Computed values

formula, space group, system, functional, remark, highest zone-center phonon frequency [cm⁻¹], experiment
Ca2Sc2CAs2, P-6m2, -, SevenNet-l3i5 (machine-learned potential), without LO-TO splitting, 496, -
hafnium nitride HfN, Fm-3m, at the lattice parameters of TiN, PBEsol, without LO-TO splitting, 715, -
Ba2SrTi3O9, P4mm, -, rigid-ion Morse (force field), doubtful; without LO-TO splitting, 698, -
LuScB2S6, R-3, -, PET-OMat-S+D3(BJ) (machine-learned potential), without LO-TO splitting, 833, -
LaPO4, I41/amd, -, PBE, without LO-TO splitting, 980, "LaPO4 (P21/c): highest zone-centre phonon 1092 cm⁻¹ (powder, 295 K, infrared absorption)"
Ge5SiN8, I-4, strained +6.75% in shear between [100] and [001], PBE, without LO-TO splitting, 865, -
indium gold antimonide InAuSb2, P3m1, -, PET-OMat-S (machine-learned potential), without LO-TO splitting, 162, -
GeSi4C5, I-4, -, MACE-MPA-0 (machine-learned potential), without LO-TO splitting, 814, -
Zn2GeSiN4, Pc, -, PET-OMat-S (machine-learned potential), without LO-TO splitting, 839, -
4H-Ag, -, -, SCC-DFTB (tight binding), without LO-TO splitting, 106, -
intermetallic TaReAl10, P312, -, PET-OMat-S (machine-learned potential), without LO-TO splitting, 382, -
intermetallic Ta2MoLi, Fm-3m, at the lattice parameters of Ta2MoZn, r2SCAN, without LO-TO splitting, 452, -
magnesium selenide MgSe, P63mc, -, PBE, without LO-TO splitting, 321, -
AlBN2, Cm, "(100) in-plane biaxial strain of +1.6%, no out-of-plane cell relaxation", PBEsol, without LO-TO splitting, 1084, -
intermetallic LiMgPdSn, F-43m, -, MACE-MPA-0 (machine-learned potential), without LO-TO splitting, 321, -
zirconium titanium oxide ZrTiO4, I-4m2, "biaxial ε_∥ = -1%, (001) plane", PBEsol+D3(BJ)-ATM, without LO-TO splitting, 687, "unstrained ZrTiO4 (alloy, Pbcn): highest zone-centre phonon 799 cm⁻¹ (Raman spectroscopy)"
cadmium lead telluride Cd5Pb3Te8, Cm, -, PET-MAD-S 1.6 (machine-learned potential), without LO-TO splitting, 165, -
α-quartz SiO2, -, "biaxial ε_∥ = +2%, (0001) plane", r2SCAN+D3(BJ)-ATM, without LO-TO splitting, 1164, "unstrained SiO2 (P3221): highest zone-centre phonon 1157 cm⁻¹ (1.5 K, infrared reflectivity fit)"
intermetallic W3Re, Immm, uniaxial [001] strain of +3%, PBEsol, without LO-TO splitting, 199, -
zirconium sulfide ZrS3, P21/m, "biaxial ε_∥ = +1%, (001) plane", r2SCAN+D3(BJ), without LO-TO splitting, 542, "unstrained ZrS3 (P21/m): highest zone-centre phonon 527 cm⁻¹ (298 K, Ag mode, Raman)"
TiGe3O8, C2/m, -, PBE, without LO-TO splitting, 776, -
CdMg4S3Se2, R3m, -, PBEsol, without LO-TO splitting, 381, -
MoSeTe, -, "2D sheet, uniaxially strained by +3% along a shortest lattice vector", PBE, without LO-TO splitting, 312, -
cubic perovskite RbPbI3, -, -, r2SCAN, without LO-TO splitting, 68, -